When a Zn_Ga center in monoclinic In2GaAlS6 [C2/c, monoclinic] (1-in-4 replacement) is calculated with r2SCAN, the computed widest gap near the Fermi level is 1.767 eV and the computed gap between filled and empty levels is 0.000 eV. When orthorhombic In3AlPSb3 [Pmm2, orthorhombic] is calculated with HSE06, the computed widest gap near the Fermi level is 0.678 eV and the computed gap between filled and empty levels is 0.678 eV. When a N_S center in tetragonal CaAg2SnS4 [I-42m, tetragonal] (1-in-16 replacement) is calculated with HISS (remark: doubtful: it relaxed to a cell whose proportions differ from the given one's by over 8%), the computed widest gap near the Fermi level is 1.959 eV, the computed gap between filled and empty levels is 1.959 eV, the net spin moment of the cell is 1 μB and the largest spin moment on one atom is 0.691 μB. We ran optPBE-vdW on a neutral Cu_i center in triclinic Pb7Bi4Se13 [P-1, triclinic] (supercell of 48 atoms) and found that its computed widest gap near the Fermi level is 0.599 eV and its computed gap between filled and empty levels is 0.000 eV. In experiments on undoped Pb7Bi4Se13 (C2/m), the band gap is 0.23 eV (diffuse reflectance). We ran PBEsol on a Cl_F center (next to 1 Sc) in orthorhombic ScAg2CoF7 [Imma, orthorhombic] (1-in-28 replacement) (remark: not the ground state; doubtful) and found that its computed widest gap near the Fermi level is 0.404 eV and its computed gap between filled and empty levels is 0.227 eV. We ran HSE06 on a neutral Cu interstitial in Ga6NP5 [C222] (24-atom cell) and found that its computed widest gap near the Fermi level is 1.216 eV and its computed gap between filled and empty levels is 0.000 eV. When a neutral Cu_i center in orthorhombic ordered MoS1.5Se0.5 [Pmc21, orthorhombic] (supercell of 24 atoms) is calculated with HSE06+D3(BJ), the computed widest gap near the Fermi level is 1.001 eV and the computed gap between filled and empty levels is 0.000 eV. As measured, MoS1.5Se0.5 (alloy, P63/mmc) has an optical gap of 1.79 eV (1 layer, photoluminescence). When monoclinic K2PbHfSe4 [P2/m, monoclinic] is calculated with LC-ωPBE, the computed widest gap near the Fermi level is 5.939 eV and the computed gap between filled and empty levels is 5.939 eV. We ran HSE06 on a B_Ge center in tetragonal germanium dioxide (x_B = 25%) and found that its computed widest gap near the Fermi level is 2.217 eV, its computed gap between filled and empty levels is 0.000 eV, its net spin moment of the cell is 1 μB and its largest spin moment on one atom is 0.425 μB. In experiments on undoped GeO2 (rutile, P42/mnm), the band gap is 4.6 eV. When a neutral v_Cl center (site 1 of 2) in rhombohedral Na2LiScCl6 [R3, rhombohedral] (supercell of 40 atoms) is calculated with HSE06, the computed widest gap near the Fermi level is 4.417 eV, the net spin moment of the cell is 1 μB, the largest spin moment on one atom is 0.503 μB and the computed gap between filled and empty levels is 1.069 eV. We ran LDA on monoclinic ordered Ga0.25Al0.75Sb [Pm, monoclinic] and found that its computed widest gap near the Fermi level is 0.520 eV and its computed gap between filled and empty levels is 0.520 eV. When a neutral Mg-on-Na antisite in NaMg2AlS4 [I-42m] (64-atom cell) is calculated with HSE06, the computed widest gap near the Fermi level is 4.271 eV and the computed gap between filled and empty levels is 0.000 eV. We ran r²SCAN+rVV10 on an Y_La center in rhombohedral potassium lanthanum sulfide (KLaS2) [R-3m, rhombohedral] (1-in-7 replacement) and found that its computed widest gap near the Fermi level is 2.900 eV and its computed gap between filled and empty levels is 2.900 eV. When KLaS2 (R-3m) is measured, the band gap is 3.82 eV (doped, band edge in photoluminescence excitation). When tetragonal MgTl2SnS4 [I-42m, tetragonal] is calculated with HSE06, the computed widest gap near the Fermi level is 1.471 eV and the computed gap between filled and empty levels is 1.471 eV. We ran HSE06 on Sb substituting for Mg in Mg6TiO8 [Fm-3m] (1 in 24) and found that its computed widest gap near the Fermi level is 2.514 eV and its largest spin moment on one atom is 0.385 μB. We ran HSE06 on a neutral N_Al center (site 1 of 4) in monoclinic ordered Ga0.2Al0.8N [Cm, monoclinic] (supercell of 50 atoms) and found that its computed widest gap near the Fermi level is 1.622 eV, its computed gap between filled and empty levels is 1.622 eV, its net spin moment of the cell is 2 μB and its largest spin moment on one atom is 0.691 μB. We ran HSE06 on a neutral In_Ga center (site 1 of 5) in a sheet of InGa5TeSe5 (supercell of 36 atoms) and found that its computed widest gap near the Fermi level is 2.421 eV and its computed gap between filled and empty levels is 2.421 eV. We ran DD-r²SCANH on triclinic Tl2GeSe3 [P-1, triclinic] and found that its computed widest gap near the Fermi level is 2.067 eV and its computed gap between filled and empty levels is 2.067 eV. When Tl2GeSe3 (P-1) is measured, the band gap is 1.7 eV (triclinic). We ran DD-r²SCANH on a neutral Y_Ru center in cubic KYRuH6 [F-43m, cubic] (supercell of 72 atoms) and found that its computed widest gap near the Fermi level is 2.442 eV, its computed gap between filled and empty levels is 2.442 eV, its net spin moment of the cell is 1 μB and its largest spin moment on one atom is 0.142 μB. We ran HSE12s on a P_S center (site 3 of 3) in rhombohedral Zn6S5Te [R3, rhombohedral] (1-in-20 replacement) and found that its computed widest gap near the Fermi level is 2.337 eV and its largest spin moment on one atom is 0.182 μB. When AgNO3 [P21212] is calculated with HSE06, the computed widest gap near the Fermi level is 3.838 eV and the computed gap between filled and empty levels is 3.838 eV. When a Ti_Cu center in tetragonal copper aluminum ditelluride (CuAlTe2) [I-42d, tetragonal] (1-in-8 replacement) is calculated with HSE06 (remark: doubtful), the computed widest gap near the Fermi level is 0.477 eV and the computed gap between filled and empty levels is 0.477 eV. Measurements on undoped CuAlTe2 (I-42d) find a band gap of 2.06 eV (approximate). We ran r2SCAN on a Br_F center (next to 2 Cd) in tetragonal Rb2MgCdF6 [P4/mmm, tetragonal] (1-in-18 replacement) and found that its computed widest gap near the Fermi level is 4.929 eV and its computed gap between filled and empty levels is 4.929 eV. We ran HISS on monoclinic KCr3S5 [C2/m, monoclinic] (remark: not the ground state) and found that its computed widest gap near the Fermi level is 2.120 eV, its computed gap between filled and empty levels is 2.120 eV and its largest spin moment on one atom is 3.023 μB.